α-As2Te3 by r2SCAN+D3(BJ) -> average volume per atom 29 Å^3/atom; vs observed: volume = 28.47 Å³/atom (diffraction)
TiPd2Cu4 (space group C2/m) by DFT-PBEsol -> average volume per atom 13 Å^3/atom
Cd5Se4Te (space group Immm, #71) by PET-OMat-S (machine-learned potential) -> average volume per atom 25 Å^3/atom
CO2-I by rVV10 -> average volume per atom 14 Å^3/atom; vs observed: volume = 14.82 Å³/atom (150 K, diffraction)
Ru, uniaxial [11-20] strain of +1.5% by DFT-r2SCAN -> average volume per atom 14 Å^3/atom; vs observed: unstrained Ru (P63/mmc): volume = 13.57 Å³/atom (diffraction)
rubidium osmium fluoride RbOsF6 (space group R-3m, #166) by DFT-r2SCAN -> average volume per atom 16 Å^3/atom
Cu2ZnSnS4 (space group P-42m) by DFT-PBEsol -> average volume per atom 19 Å^3/atom; vs observed: Cu2ZnSnS4 (I-4): volume = 20.02 Å³/atom (293 K, diffraction)
C4H4N8 (space group P21/c, #14), under 0.5 GPa pressure by r2SCAN+D4 -> average volume per atom 10 Å^3/atom; vs observed: C4H4N8 (P21/c) at ambient pressure: volume = 10.39 Å³/atom (93 K, diffraction)
WTi2S2Se4 (space group P3m1) by PET-OMat-S+D3(BJ) (machine-learned potential) -> average volume per atom 20 Å^3/atom
trigonal Se by rev-vdW-DF2 -> average volume per atom 25 Å^3/atom; vs observed: volume = 26.10 Å³/atom (diffraction)
zinc hafnium oxide ZnHfO3 (space group R-3, #148) by DFT-PBEsol -> average volume per atom 11 Å^3/atom
strontium copper fluoride SrCu6F8 (space group R-3, #148) by PET-MAD-S 1.6 (machine-learned potential) -> average volume per atom 12 Å^3/atom
lead tin telluride Pb5Sn2Te7 (space group Immm, #71), 29% unlike-species pairs, Immm ordering by DFT-r2SCAN -> average volume per atom 34 Å^3/atom
Ga3Sb4BN8 (space group P3m1, #156) by DFT-r2SCAN -> average volume per atom 15 Å^3/atom
molybdenum sulfide MoS2 (space group P-6m2, #187), -1.5% (0001) biaxial strain by PET-OMat-S+D3(BJ) (machine-learned potential) -> average volume per atom 17 Å^3/atom; vs observed: unstrained MoS2 (R3m): volume = 17.61 Å³/atom (diffraction)
intermetallic W2RuCo5 (space group Amm2, #38) by DFT-r2SCAN -> average volume per atom 12 Å^3/atom
Cs3TeO4F (space group I4/mcm) by DFT-r2SCAN -> average volume per atom 24 Å^3/atom
Hf2Sn3S2Se8 (space group P3m1) by rev-vdW-DF2 -> average volume per atom 25 Å^3/atom
intermetallic Au2Cu3NiBi2 (space group Amm2, #38) by HSE12+SOC -> average volume per atom 17 Å^3/atom
Sc2ZrNiCu2Al3 (space group Amm2), +0.75% biaxial strain in the (100) plane by DFT-HSE06 -> average volume per atom 16 Å^3/atom
TiV3Co4Ge4 (space group Pm) by MACE-MPA-0 (machine-learned potential) -> average volume per atom 13 Å^3/atom
Cd4MgHgSe4Te2 (space group Pmm2, #25), under 6 GPa pressure by r2SCAN0+SOC -> average volume per atom 27 Å^3/atom
Al2B4SbPAs4 (space group Cm) by DFT-PBEsol -> average volume per atom 17 Å^3/atom
indium tantalum niobium oxide In2TaNbO8 (space group P2, #3) by CHGNet 0.3.0 (machine-learned potential) -> average volume per atom 13 Å^3/atom
intermetallic CoRuCu10 (space group Cm, #8), chemically ordered, Imm2 by DFT-PBEsol -> average volume per atom 11 Å^3/atom
C8H18N4O6 (space group P21/c, #14) by rVV10 -> average volume per atom 8 Å^3/atom; vs observed: volume = 8.67 Å³/atom (100 K, diffraction)
vanadium niobium oxide VNbO4 (space group P-421m, #113) by DFT-r2SCAN -> average volume per atom 11 Å^3/atom
Mg2GaN (space group R-3m) by DFT-HSE06 -> average volume per atom 16 Å^3/atom
Mn2N (space group P-31m), spins parallel by DFT-PBEsol -> average volume per atom 9 Å^3/atom
BaSrSTe (space group R3m) by DFT-r2SCAN -> average volume per atom 35 Å^3/atom
intermetallic Ti8NiHg3 (space group P4/mmm, #123) by PET-OMat-S (machine-learned potential) -> average volume per atom 18 Å^3/atom
BaSrRhGe (space group R3m), -2% biaxial strain in the (0001) plane by DFT-PBEsol -> average volume per atom 33 Å^3/atom